Calculated properties

Formula & Space group & Case & Method & Remark & Result & observed \\
\hline
B1 CSi & - & - & PBEsol & - & density of states N(E) averaged over approximately E$_F$ ± 0.2 eV 0.138 states/eV per atom; energy difference ΔE with respect to the P3m1 phase 656.0 meV per atom & - \\
CGeSiSn & Cm, monoclinic & - & r2SCAN & - & density of states N(E) averaged over approximately E$_F$ ± 0.2 eV 0.261 states/eV per atom & - \\
Al$_4$AsP$_3$ & Amm2, orthorhombic & - & PBE & without LO-TO splitting & highest-frequency Γ mode without LO–TO splitting 417 1/cm & - \\
Ga$_2$InO$_6$Sc & R3, rhombohedral & - & PBE & - & cell volume per atom 11 A^3/atom & - \\
CaBi2Pb & P4/mmm & +0.5% uniaxial strain along [100] & LDA & - & cell volume per atom 28 A^3/atom & - \\
rutile TiO2 & P42/mnm & -0.75% uniaxial strain along [001] & Buckingham (force field) & - & energy difference ΔE with respect to the unstrained lattice 0.654 meV per atom; σ$_{uniaxial}$ (tensile > 0) -2.767 GPa & - \\
CoCu$_3$ & Cmmm, orthorhombic & - & PBEsol & - & density of states N(E) averaged over approximately E$_F$ ± 0.2 eV 0.713 states/eV per atom; ⟨v$_F$⟩ 3.901 10⁵ m/s; spin polarization P close to the Fermi level -51.29 %; maximum atom-resolved spin moment 1.508 Bohr magnetons & - \\
cinnabar-type CdTe & - & biaxial ε$_∥$ = +1.5%, (0001) plane & MACE-MPA-0 (machine-learned potential) & - & cell volume per atom 33 A^3/atom & unstrained CdTe (F-43m): volume = 34.01 Å³/atom (diffraction) \\
SnSi2O6 & C2/c & +1% biaxial strain in the (100) plane & PBEsol & - & energy difference ΔE with respect to the unstrained lattice 1.421 meV per atom; mean in-plane stress σ$_∥$ (positive = tensile) 2.183 GPa & - \\
A15 Cr$_3$Si & - & - & LDA & - & lowest q = 0 optical phonon frequency ν$_{opt}$ (minus sign if imaginary) 219.1 1/cm & - \\
rock-salt ClCu & - & - & HSE06 & - & calculated E$_{gap}$ 2.4 eV & ClCu (γ, F-43m): band gap = 3.39 eV \\
PtSi & P213 & on the lattice of CoSi & PBE & - & lowest q = 0 optical phonon frequency ν$_{opt}$ (minus sign if imaginary) 79.12 1/cm & - \\
AgCl$_3$Li$_2$ & Immm, orthorhombic & biaxial ε$_∥$ = +1.6%, (100) plane & PW91 & doubtful & directional harmonic mean hole mass ⟨1/m$_h$*⟩⁻¹ 1.343 mₑ & - \\
BCOSc & - & sheet & HSE06 & doubtful & ionization potential (IP) 4.9 eV & - \\
C$_2$HfTa & R$\bar{3}$m, rhombohedral & biaxial ε$_∥$ = -1.5%, (0001) plane & MACE-MPA-0 (machine-learned potential) & - & energy difference ΔE with respect to the unstrained lattice 11.44 meV per atom; mean in-plane stress σ$_∥$ (positive = tensile) -10.58 GPa & - \\
AsIn$_2$P & Pmm2, orthorhombic & - & LDA & - & heat of formation -0.2 eV per atom & - \\